First-principles data

The C_N defect (site 1 of 2) in BN (P-6m2) (4.17% C substitution) was studied in DFT-LDA, where its net μ_spin per cell equals 1 μ_B and its highest spin magnetic moment among all atomic sites equals 0.554 μ_B.
Within PBE+D3(BJ), a sheet of MoSeTe (P63mc) (1 layer) (remark: doubtful) is found to have an ionization potential (IP) of 5.47 eV.
Within DFT (PBEsol), Cl substituting for O (4-fold site) in SnSiO4 (Cmmm) (1 in 16) is found to have a substitutional energy of 3.60 eV.
Experimentally, bulk RuAl2 (Fddd) has a band gap of 0.3 eV (polycrystal, 95% dense, Arrhenius fit of resistivity above 500 K). Within DFT (PBEsol), the (10-10) surface plane of RuAl₂ (P-3m1) (9.9 Å thick) is found to have a calculated band gap of 0.00 eV.
Within DFT (PBEsol), the N_O defect in cubic KTaO₃ (16.7% N substitution) is found to have a net μ_spin per cell of 1 μ_B and a highest spin magnetic moment among all atomic sites of 0.557 μ_B.
The N_C defect in Sn₂CGe (P-4m2) (25% N substitution) was studied in DFT (PBE), where its cell parameter a equals 3.997 Å, its lattice parameter c equals 5.678 Å, its mean dopant–neighbour distance over the 4 closest atoms equals 2.333 Å and its relative change in mean atomic volume equals 0.336 %.
The (11-20) surface plane of In₄AlP₂As₃ (R3m) (8.5 Å thick) was studied in PBE+D3(BJ) (remark: doubtful: it includes the strain energy of another functional's geometry), where its specific surface energy equals 0.71 J/m^2.
The v_Sb⁰ defect (site 2 of 6) in InAlSb₂ (Cm) (36-atom host supercell) was studied in HSE06 hybrid DFT, where its net μ_spin per cell equals 1 μ_B and its highest spin magnetic moment among all atomic sites equals 0.051 μ_B.
A neutral P-on-Sb antisite in In3NPSb (P3m1) (24-atom cell) was studied in DFT (PBEsol), where its mean outward relaxation of the nearest neighbours around the defect equals -0.199 Å and its displacement d_max of the most displaced host atom equals 0.345 Å.
Within vdW-DF-C09, the (010) surface plane of TiGeSi (Imm2) (8.7 Å thick) is found to have a work function of 4.17 eV.
Within DFT (PBEsol), the (001) surface plane of B20 RhSi (9.4 Å thick) is found to have a work function of 4.62 eV.
Mn substituting for Ti in C54 TiSi2 (Fddd) (1 in 12) was studied in DFT (PBEsol), where its substitutional energy equals 1.02 eV.